Simulation summary

## cubic perovskite PbZrO3
PBEsol results
V/N: 14.2 Å³ per atom
measured: PbZrO3 (Pbam): volume 14.27 Å³/atom (100 K, diffraction)

## Pb8SSe7 [P-6m2]
r²SCAN results
E_form: -0.56 eV/atom

## GdCuF6 [R-3m]
SevenNet-0 (machine-learned potential) results
E_form: -2.53 eV/atom

## NiSiS [Pca2_1]
PBEsol results
harmonic mean of the directional hole effective masses: 0.396 m_0

## V2Ru3Ir3 [R-3m], +1.8% shear strain between [0001] and [11-20]
SOGGA results
DOS within ~0.2 eV of EF: 0.756 states/eV per atom
E(ε) − E(0): 2.338 meV atom⁻¹
shearing stress: 3.119 GPa

## pyrochlore La2Sn2O7
HSEsol results
calculated Eg^dir: 4.368 eV
measured: optical gap 3.93 eV (cubic, hydrothermal powder, 13 nm crystallites, from absorption edge, UV-vis diffuse reflectance)

## GeSn8C [R3m]
BEEF-vdW results
DOS within ~0.2 eV of EF: 0.220 states/eV per atom

## Mo2Ni [I4/mcm]
SOGGA results
V/N: 13.6 Å³ per atom

## In3Ga2P2Sb3 [C2]
evGW0@r²SCAN results
calculated bandgap energy: 0.96 eV

## C12H12N2Te2 [P-1], at p = 8 GPa
TASK results
electron effective mass: 0.69 m_0

## Mn2FePtNi2 [P4mm]
MACE-MPA-0 (machine-learned potential) results
V/N: 13.1 Å³ per atom

## MgCdSe2 [C2/m]
LDA results
V/N: 21.1 Å³ per atom

## BaHSeBr [P6_3mc]
r²SCAN results
c13: 10.85 GPa
c33: 15.75 GPa
c44: 11.01 GPa
Poisson's ratio (Hill): 0.382

## TiWCo9Cu [R3m], +0.75% [1-100] uniaxial strain
PBEsol results
V/N: 11.1 Å³ per atom

## cubic perovskite LiTaO3
B3LYP results
calculated Eg^dir: 4.921 eV
isotropic shear modulus μ (Hill approximation): 110.8 GPa
Young's modulus (Voigt–Reuss–Hill average): 282.2 GPa
c11: 468.3 GPa
c12: 78.14 GPa
c44: 74.38 GPa
measured: LiTaO3 (R3c): smallest direct gap 4.9 eV (298 K), Young's modulus 200 GPa (approximate value); LiTaO3 (trigonal, R3c): shear modulus 92.02 GPa (298 K, Hill average of single-crystal elastic constants)

## CuV2O6 [P-1], +1% [001] uniaxial strain
HSE06 results
V/N: 13.2 Å³ per atom

## FePTe [P2_1/c]
revTPSS results
electron effective mass: 1.19 m_0

## Al6MoO12 [R-3]
HSE06 results
V/N: 9.0 Å³ per atom

## AlGeTe3 [P-31m]
vdW-DF2 results
harmonic mean of the directional hole effective masses: 0.346 m_0

## Nb2Ni2In [P4/mbm]
r²SCAN results
E_form: -0.18 eV/atom

## 3R-Lu2CCl2, +2% strain along the [1-100] axis, no transverse cell relaxation
r²SCAN+D3(BJ) results
remark: doubtful
electron effective mass: 0.51 m_0

## Nb11W [Immm]
HSE06 results
calculated bandgap energy: 0.00 eV

## CsRbOsO4 [I-4]
r²SCAN results
E_form: -1.46 eV/atom

## Ca4PtAg [C2/c], ε_biax = +2.4% in the (001) plane
rMS-RPBEl results
DOS within ~0.4 eV of EF: 0.627 states/eV per atom